Calculated properties

* monoclinic NbTe2 (C2/m): r²SCAN lattice constant a 15.10 Å, lattice constant b 3.694 Å, lattice constant c 9.638 Å; vs lab value: a = 19.436, b = 3.645, c = 9.327 Å (single crystal, 295 K, single-crystal XRD, on the paper's own axes)
* tetragonal Be1 Cu2 I4 (No. 121), neutral interstitial beryllium (Be<sub>i</sub>), 35-atom cell, chemical potentials of the pure elements: GGA-PBEsol formation energy 1.84 eV
* hexagonal Mn7 P4 (No. 187), neutral carbon interstitial defect (C<sub>i</sub>), 33-atom supercell, P-rich conditions: DFT-LDA (remark: doubtful: it includes the strain energy of another functional's geometry) formation energy 1.54 eV
* NiAuIn2, (11-20) film, about 8 Å thick: r²SCAN density of states within about 0.2 eV of the Fermi level 0.420 states/eV per atom
* tetragonal Cr1 Ru2 V1 (No. 123): r2SCAN-L net magnetic moment 0.71 μB/atom
* monoclinic Fe2 Mn1 Ni2 Pt1 (No. 6), lithium replacing nickel (LiNi) (next to 6 Fe, 2 Mn, 3 Ni and 1 Pt), 25% Li-doped: optB88-vdW density of states within about 0.4 eV of the Fermi level 0.913 states/eV per atom, spin polarisation near the Fermi level -23.24 %, largest spin moment on one atom 3.185 μB
* monoclinic Au1 Ba1 Sc1 Se3 (No. 11), (010) surface, film thickness 10.2 Å: HSE electron affinity 3.57 eV
* CsCl-type cobalt monosilicide, titanium replacing cobalt (TiCo), 25% Ti-doped: WC density of states within about 0.4 eV of the Fermi level 0.710 states/eV per atom, spin polarisation near the Fermi level -15.02 %, net spin moment of the cell 1.051 μB, largest spin moment on one atom 0.389 μB
* orthorhombic Ag1 F4 Na1 (No. 69), calcium replacing sodium (CaNa), on 1 of 4 sublattice sites: DFT-LDA (remark: doubtful: the moment doesn't fit the electron count, so bands are partly filled on this k-mesh) net spin moment of the cell 0.539 μB, largest spin moment on one atom 0.132 μB
* tetragonal Al4 La2 Mg1 Zn3 (No. 115), neutral magnesium antisite on the aluminum site (MgAl) (site 2 of 3), periodic cell with 30 atoms: r²SCAN mean outward shift of the defect site's first shell of neighbours 0.062 Å, largest shift of a host atom 0.065 Å
* monoclinic Ge2 O7 Sc1 Y1 (No. 5), neutral vacancy on the oxygen sublattice (VO) (site 2 of 4), periodic cell with 33 atoms: r2SCAN-L calculated widest gap near the Fermi level 3.467 eV, calculated gap between filled and empty levels 3.467 eV
* tetragonal Cu2 Ru1 Ta1 (No. 139), cobalt replacing ruthenium (CoRu), on 1 of 9 sublattice sites: r²SCAN lattice constant a 3.629 Å, lattice constant c 8.158 Å, mean distance from the doped site to its 12 nearest neighbours 2.649 Å, change in volume per atom -0.701 %
* tetragonal zirconium germanate (No. 88), (101) surface, film thickness 8.8 Å: r²SCAN surface energy 1.72 J/m2
* trigonal As2 La1 Li3 (No. 164), (10-10) surface, film thickness 18.7 Å: r²SCAN electron affinity 3.47 eV
* double perovskite La<sub>2</sub>NiTiO<sub>6</sub>, (010) surface, film thickness 11.1 Å: optPBE-vdW (remark: doubtful) ionization energy 5.20 eV
* tetragonal ordered CoIn<sub>0.2</sub>Al<sub>0.8</sub> (No. 123), (110) surface, film thickness 6.0 Å: GGA-PBEsol work function 4.80 eV
* trigonal Co1 Cu1 Pd1 Sn1 (No. 156), nickel replacing cobalt (NiCo), on 1 of 9 sublattice sites: r²SCAN lattice constant a 3.906 Å, lattice constant c 4.887 Å, mean distance from the doped site to its 8 nearest neighbours 2.498 Å, change in volume per atom -0.013 %
* Ca3Pt2Rh2Ge4 (Immm), neutral Ca vacancy (12-fold site), 33-atom cell: HSE12s density of states within about 0.4 eV of the Fermi level 0.324 states/eV per atom
* alpha-tin monosulfide, cadmium replacing tin (CdSn), on 1 of 16 sublattice sites: HSE lattice constant a 11.36 Å, lattice constant b 3.959 Å, lattice constant c 4.543 Å, mean distance from the doped site to its 3 nearest neighbours 2.492 Å, change in volume per atom 0.759 %
* Mg2Cd3S2Se3 (Cm), Cu substituting for Mg (next to 1 S and 3 Se), 1 in 6: r²SCAN net spin moment of the cell 1 μB, largest spin moment on one atom 0.359 μB
* monoclinic Cu1 Ni3 (No. 12), (010) surface, film thickness 6.2 Å: HSE calculated band gap 0.00 eV
* tetragonal Ge2 Pd2 U1 (No. 139), (100) surface, film thickness 6.1 Å: GGA-PBEsol (remark: not the ground state) surface energy 1.66 J/m2
* orthorhombic Cu1 Ga1 Zn3 (No. 63), (010) surface, film thickness 17.2 Å: GGA-PBEsol work function 4.26 eV
* trigonal Ba3 Nb1 O9 Sc2 (No. 164), neutral hydrogen interstitial defect (H<sub>i</sub>), 30-atom cell, chemical potentials of the pure elements: PET-OMAD-S (machine-learned potential) formation energy -2.08 eV
* tetragonal Fe2 Ni1 Pd5 (No. 139): HSE density of states within about 0.4 eV of the Fermi level 0.400 states/eV per atom, spin polarisation near the Fermi level -47.77 %, largest spin moment on one atom 3.769 μB
* monoclinic Ca2 Mn2 N1 P2 (No. 12): MACE-MPA-0 (machine-learned potential) bulk modulus 70 GPa
* orthorhombic Bi1 Sc5 Te4 (No. 71), neutral vacancy on the scandium sublattice (VSc) (site 3 of 3), 30-atom cell, chemical potentials of the pure elements: r²SCAN formation energy -0.18 eV
* Y5InTe4, (001) film, about 9 Å thick (on the ordered crystal's own axes), with Ga for the outermost In: GGA-PBEsol density of states within about 0.2 eV of the Fermi level 0.403 states/eV per atom
* rhombohedral ordered Ba<sub>0.5</sub>Ca<sub>0.5</sub>F (No. 166), (10-10) surface, film thickness 7.5 Å: SOGGA calculated band gap 0.00 eV
* orthorhombic F7 Ga1 Rb1 Sc1 (No. 38): GGA-PBEsol shear modulus (Hill average) 35.22 GPa, Young's modulus (Hill average) 93.16 GPa, highest zone-centre vibration of the computed cell 545.8 cm⁻¹, Poisson's ratio (Hill average) 0.322, longitudinal speed of sound in a polycrystal 5.712 km/s, transverse speed of sound in a polycrystal 2.925 km/s
* orthorhombic Sn1 Ti2 (No. 63), (001) surface, film thickness 11.1 Å: HSE density of states within about 0.2 eV of the Fermi level 0.899 states/eV per atom
* monoclinic Ag1 In1 Te3 Zn1 (No. 8), (010) surface, film thickness 4.5 Å: GGA-PBEsol electron affinity 3.71 eV